Calculated properties

* Ba₂Au₆Tl₅In (No. 6): r2SCAN+D3(BJ)-ATM volume 25.6 Å³ per atom
* Pt₄Cu₃Al (No. 12): PET-OMat-S (machine-learned potential) volume 13.9 Å³ per atom
* Co4Ga (I4/m): MACE-MPA-0 (machine-learned potential) volume 11.5 Å³ per atom
* BeHg4Te5 (I-4): DFT (PBEsol) volume 31.5 Å³ per atom
* Rh₂Zn (No. 139): DFT (PBEsol) volume 13.5 Å³ per atom
* SrCd₂Ge₂ (No. 139): DFT (r2SCAN) volume 23.9 Å³ per atom [measured: volume 24.18 Å³/atom (diffraction)]
* Sc4As3S (Cmmm): DFT (r2SCAN) volume 19.8 Å³ per atom
* MnRu2As (Fm-3m): PET-OMat-S (machine-learned potential) volume 13.8 Å³ per atom